Crystal  Space group  Case  Theory  Computed band gap [eV]  experiment
indium monotelluride  P-6m2, hexagonal  -  GW (G0W0@PBE)  0.7  InTe (tetragonal TlSe-type, I4/mcm): band gap 0.4 eV (77 K, scanning tunnelling spectroscopy)
Ca<sub>3</sub>CdO<sub>4</sub>  Cmmm, orthorhombic  -1.5% uniaxial strain along [100], other dimensions held  HSE06@PBE  4.3  -